Computed values

* tetragonal ZrTi$_{2}$N$_{3}$ [#139], vanadium on the Ti site, sublattice concentration 1/10: r2SCAN (remark: doubtful) substitution energy 1.29 eV
* ferroselite (FeSe$_{2}$): PBE (remark: doubtful) formation energy -0.36 eV/atom [experiment: formation enthalpy = -108.7 kJ/mol, or -0.3755 eV/atom (powder, 298.15 K, assessed thermochemical data)]
* rhombohedral BaPbSSe [#160]: PBE lattice constant a 4.493 Å, lattice constant c 21.87 Å, density 5.936 g/cm³, mean distance to the nearest neighbour 3.126 Å, shortest distance between two atoms 3.117 Å
* ZrGa2 [Cmmm], (010) surface, 19.5 Å film: vdW-DF-C09 density of states within about 0.2 eV of the Fermi level 0.367 states/eV per atom
* monoclinic GeSi$_{2}$N$_{4}$ [#11], (100) surface, 13.5 Å thick layer: PBE surface energy 2.04 J/m2
* C14 Laves phase TaFe$_{2}$: PBE density of states within about 0.4 eV of the Fermi level 1.290 states/eV per atom, spin polarisation near the Fermi level -10.15 %, largest spin moment on one atom 1.353 μB
* ilmenite-type LiNbO$_{3}$, (10$\bar{1}$1) surface, 8.7 Å thick layer: HSE06@PBE electron affinity 2.99 eV [experiment: LiNbO3 (R3c): electron affinity = 1.5 eV]
* cubic CoFe$_{2}$O$_{4}$ [#227], Cr on the Co site (CrCo), doped with 25% chromium: PBEsol (remark: doubtful: differences from other cells or methods may come from unequal k-meshes, smearings or other settings) net spin moment of the cell 13.2 μB
* half-Heusler TiPtSn [F-43m], neutral Pt-on-Ti antisite, 24-atom cell: PBEsol mean outward shift of the defect site's first shell of neighbours 0.049 Å, largest shift of a host atom 0.049 Å
* monoclinic Ni$_{3}$In$_{2}$Bi$_{2}$ [#12], (001) surface, 10.4 Å thick layer: PBE mean distance to the nearest neighbour 2.601 Å, distance between the film's outermost nuclei 8.923 Å, shortest distance between two atoms 2.485 Å
* orthorhombic Ni$_{4}$GeSi [#31], Bi on the Si site (BiSi), sublattice concentration 1/4: rev-vdW-DF2 (remark: doubtful: it includes the strain energy of another functional's geometry) substitution energy 2.92 eV
* Ag8SnSe6 [Pmn21], Co substituting for Ag (site 3 of 5), 1 in 16: PBE (remark: doubtful: the moment doesn't fit the electron count, so bands are partly filled on this k-mesh) net spin moment of the cell 2.111 μB, largest spin moment on one atom 1.770 μB
* monoclinic Al$_{8}$C$_{3}$Ge$_{3}$ [#8]: PBE formation energy 0.11 eV/atom
* orthorhombic Ti$_{8}$C$_{3}$N [#21]: MACE-MPA-0 (machine-learned potential) bulk modulus 167 GPa
* Cs5RbO6 [Imm2]: PBEsol mean distance from Rb to its 6 nearest neighbours 2.889 Å
* tetragonal Na$_{2}$K$_{2}$H$_{3}$Cl [#139]: PBEsol formation energy -0.56 eV/atom
* Y$_{2}$C electride [#166], (11$\bar{2}$0) surface, 10.7 Å thick layer: LDA work function 2.93 eV [experiment: Y2C (R-3m): work function = 2.9 eV (polycrystal, photoelectron spectroscopy)]
* cubic MoAl$_{12}$ [#204], (001) surface, 3.8 Å thick layer: PBEsol work function 4.22 eV
* ordered inverse spinel Zn$_{2}$TiO$_{4}$, Al on the Zn site (AlZn) (4-fold site), sublattice concentration 1/8: MACE-MPA-0 (machine-learned potential) substitution energy -2.86 eV
* tetragonal SrAgNiAs$_{2}$ [#119], (001) biaxial strain, ε$_{∥}$ = +2%: r2SCAN+rVV10 density of states within about 0.4 eV of the Fermi level 0.369 states/eV per atom
* Ba2ZrTiO6 [P4/mmm]: revPBE formation energy -3.17 eV/atom
* Ti2Ni2SiGe [Pmn21]: SevenNet-l3i5 (machine-learned potential) shear modulus (Hill average) 60.63 GPa, Young's modulus (Hill average) 161.7 GPa, highest zone-centre vibration of the computed cell 365.9 cm⁻¹, energy of mixing from TiNiGe and TiNiSi in the Pnma structure 2.645 meV/atom, Poisson's ratio (Hill average) 0.333, longitudinal speed of sound in a polycrystal 6.170 km/s
* V$_{2}$AlC MAX phase [#194]: rSCAN density of states within about 0.4 eV of the Fermi level 0.539 states/eV per atom
* orthorhombic SnSi$_{3}$O$_{8}$ [#71]: r2SCAN hole mass (harmonic mean over directions) 1.352 m_e
* face-centered cubic Th: LDA density of states within about 0.4 eV of the Fermi level 1.285 states/eV per atom
* monoclinic MgIn$_{2}$ [#12]: PBEsol lattice constant a 10.29 Å, lattice constant b 4.332 Å, lattice constant c 3.356 Å
* In2Te5 [I4/m], (100) surface, 8.0 Å film: PBEsol mean distance to the nearest neighbour 2.771 Å, distance between the film's outermost nuclei 7.224 Å, shortest distance between two atoms 2.743 Å
* orthorhombic HfTiSi$_{2}$ [#31], (100) surface, 3.7 Å thick layer: PBEsol surface energy 2.19 J/m2
* tetragonal SiO$_{2}$ [#82], (110) surface, 18.8 Å thick layer: PBE mean distance to the nearest neighbour 1.612 Å, distance between the film's outermost nuclei 18.15 Å, shortest distance between two atoms 1.523 Å
* rhombohedral MgZnO$_{2}$ [#166], neutral Zn monovacancy (VZn), 28-atom simulation cell: PBE mean outward shift of the defect site's first shell of neighbours 0.140 Å, largest shift of a host atom 0.144 Å
* TiNbO4 [Cmmm], (010) surface, 6.8 Å film: PBEsol surface energy 0.63 J/m2
* cubic AuGaAl [#216], (110) surface, 4.3 Å thick layer: PBE work function 4.42 eV